| Crystal | Symmetry | Case | Functional | Volume [Å³ per atom] | lab value |
|---|---|---|---|---|---|
| dimolybdenum nitride | R-3m | at 2 GPa | HISS | 12 | Mo2N (I41/amd) at ambient pressure: volume 11.76 Å³/atom (diffraction) |
| Cs2NaLiSe2 | P-4m2 | - | PET-OMat-S (machine-learned potential) | 33 | - |
| Ag2NaRbSe2 | P-3m1 | - | r2SCAN meta-GGA | 26 | - |
| Ti2Pt2GeSi | P-4m2 | +1.2% biaxial strain in the (001) plane | DFT (PBEsol) | 17 | - |